DFT results

formula & symmetry & functional & average volume per atom [A^3/atom] & measured \\
\hline
In1 W1 Zr2 & P4/mmm, #123 & r2SCAN & 20.5 & - \\
Ir3 Lu1 O12 Ra4 & R$\bar{3}$m, #166 & r2SCAN & 15.0 & - \\
Ba3 Sb2 Sr1 & Immm, #71 & r²SCAN+rVV10 & 41.7 & - \\
La3IrSi2 & Pnma & r2SCAN & 26.2 & - \\
Cr4 S7 Sr1 & P2$_1$, #4 & r2SCAN & 18.9 & - \\
Ag1 Se2 Y1 & R$\bar{3}$m, #166 & r²SCAN+rVV10 & 30.0 & - \\
Ba3 Np1 O9 Sc2 & P$\bar{3}$m1, #164 & r2SCAN & 14.8 & - \\
Al3 Ca3 Ge2 Mg1 & P$\bar{6}$2m, #189 & r2SCAN & 22.1 & - \\
MgTiCo2 & Fm-3m & r2SCAN & 13.2 & - \\
NdGdZn2As2O2 & P4mm & r2SCAN & 18.0 & - \\
Li1 Na1 Po1 & Pnma, #62 & r²SCAN+rVV10 & 26.1 & - \\
Ba2 Hf1 O6 Pu1 & R$\bar{3}$, #148 & r²SCAN+U & 15.8 & - \\
La3 Si1 Zn3 & Imm2, #44 & r2SCAN & 25.7 & - \\
Ca2 O7 P2 & C2/m, #12 & r2SCAN & 13.1 & Ca2 O7 P2 (P41): volume = 12.27 Å³/atom (diffraction) \\
Al1 Cu2 Zn1 & Pmm2, #25 & r2SCAN & 12.7 & - \\
AgC$_{12}$N$_2$H$_8$Cl & C2, #5 & r²SCAN+rVV10 & 10.4 & volume = 11.08 Å³/atom (296 K, diffraction) \\
Cd2 Cu1 F9 Rb3 & C2/m, #12 & r²SCAN+U & 15.9 & - \\
TiPt5Be4 & P4/mmm & r2SCAN & 12.1 & - \\
HfTiSb & P4/nmm & r2SCAN & 20.1 & - \\
S2Cl2 & Fdd2 & r²SCAN+rVV10 & 26.4 & - \\
Cs1 Fe1 P2 S7 & C2, #5 & r²SCAN+rVV10 & 24.9 & - \\
Au1 Ba2 Pt1 & Fm$\bar{3}$m, #225 & r2SCAN & 29.6 & - \\
Bi2 Ca1 Sb1 & P4/mmm, #123 & r²SCAN+rVV10 & 29.2 & - \\
Cs4Cr2S5 & P-1 & r²SCAN+rVV10 & 31.7 & - \\